Computed values

- GeSi2N4 (Pm), neutral N vacancy (site 1 of 8), 28-atom cell: PBEsol (remark: doubtful: the moment doesn't fit the electron count, so bands are partly filled on this k-mesh) total spin magnetic moment of the cell 0.599 μ_B, max. atomic spin moment m_s 0.047 μ_B
- L12 Fe3Ni: PBEsol ΔE_f 0.05 eV/atom
- α-PbO2-type GeO2, nitrogen incorporated on the oxygen sublattice (N_O), sublattice concentration 1/16: SevenNet-0 (machine-learned potential) substitution energy E_sub 4.63 eV
- ordered RuGe0.5Si0.5 (P2_1): PBEsol Debye temperature from elastic constants 456.9 K
- HfSnO4, (010) film, about 7 Å thick ({100} on the underlying tetragonal axes), with S for the outermost O: HSE06@PBE theoretical direct gap E_g,dir 2.395 eV
- cubic BAs, (1 1 0) face, 20.4 Å thin film: PBE+D3(BJ) (remark: doubtful: it includes the strain energy of another functional's geometry) surface energy σ 1.93 J/m2
- TaV2Nb3N6 (P-62m), (10-10) surface, 8.7 Å film: PBE density of states within about 0.2 eV of the Fermi energy 0.665 states/eV per atom
- M'-YTaO4 (P2/c), (010) surface, 16.3 Å film: PBE0@PBE theoretical band-gap energy 6.75 eV; vs lab value: YTaO4 (P2/c): optical gap = 5.1 eV (at an unstated temperature, from absorption and luminescence, on a powder)
- BN (F-43m), (1 1 0) face, 5.1 Å thin film: PBE conduction band minimum below the vacuum level 3.97 eV; vs lab value: BN (cubic, F-43m): electron affinity = -0.3 eV
- BaGaO2F (P4/mmm): SevenNet-l3i5 (machine-learned potential) bulk elastic modulus 120 GPa
- rutile-type SiO2, (0 0 1) face, 4.0 Å thin film: PW91 theoretical band-gap energy 1.95 eV; vs lab value: bulk SiO2 (P42/mnm): optical gap = 8.75 eV (single crystal, 290 K, optical absorption threshold)
- L12 Fe3Ga (Pm-3m), (1 1 1) face, 6.2 Å thin film: PBEsol average nearest-neighbor distance ⟨d_NN⟩ 2.504 angstrom, z_max − z_min of the slab's atomic positions 4.607 angstrom, shortest interatomic distance 2.486 angstrom
- Na2Se, slab cut parallel to the (110) plane, ~10 Å thick: PBE conduction band minimum below the vacuum level 2.59 eV
- chalcopyrite CuInSe2 (I-42d), Cd substituting for In, 25% Cd: PBEsol unit cell dimension a 5.748 angstrom, cell parameter along the c axis 11.60 angstrom, mean dopant–neighbour distance over the 4 closest atoms 2.616 angstrom, atomic volume change ΔΩ/Ω_0 -0.644 %
- ordered Sn0.25Ge0.75Te (Pm-3m): PW91 (remark: doubtful: it includes the strain energy of another functional's geometry) mixing energy relative to SnTe and GeTe in the Fm-3m structure 26.16 meV per atom
- TiGaAl (I-4m2), Zn substituting for Al (next to 8 Al and 4 Ti), 1 in 8: MACE-MPA-0 (machine-learned potential) substitution energy E_sub 0.16 eV
- HfTiTeSe3, atomically thin sheet: PBE average nearest-neighbor distance ⟨d_NN⟩ 2.637 angstrom, thickness d from the bottommost to the topmost atom 3.445 angstrom, unit cell dimension a 3.694 angstrom, lattice constant b 6.434 angstrom, average distance between Se and its 3 nearest neighbours 2.618 angstrom, average distance between Te and its 3 nearest neighbours 2.877 angstrom
- ordered Bi2S0.5Se2.5, gallium incorporated on the bismuth sublattice (Ga_Bi) (site 2 of 4) in a sheet, sublattice concentration 1/8: PBE0@PBE conduction band minimum below the vacuum level 4.37 eV
- LiRuGa2, slab cut parallel to the (110) plane, about 11 Å thick, with indium in place of the outermost gallium: PBEsol density of states within about 0.2 eV of the Fermi energy 0.523 states/eV per atom
- Ta2O5 (Pmmn): PBE (remark: doubtful: it includes the strain energy of another functional's geometry) ΔE_f -2.85 eV/atom; vs lab value: Ta2O5 (phase not stated): formation enthalpy = -2090 kJ/mol, or -3.094 eV/atom (298 K)
- BaCd2P2 (P-3m1): PBEsol theoretical largest gap near E_F 0.767 eV, theoretical HOMO-LUMO gap 0.767 eV; vs lab value: band gap = 1.51 eV (extrapolated with Varshni's formula, for 0 K, by photoluminescence)
- WMo2CrN4 (P-3m1), indium incorporated on the chromium sublattice (In_Cr), sublattice concentration 1/4: PBEsol (remark: doubtful: it includes the strain energy of another functional's geometry) substitution energy E_sub 4.00 eV
- AgAsO2 (C2), (0 0 1) face, 6.3 Å thin film: r2SCAN (remark: doubtful: it includes the strain energy of another functional's geometry) surface energy σ 0.35 J/m2
- MoSeTe (P6_3mc), atomically thin sheet, layer count 2: LDA (remark: doubtful) directionally averaged hole effective mass (harmonic mean) 1.909 m0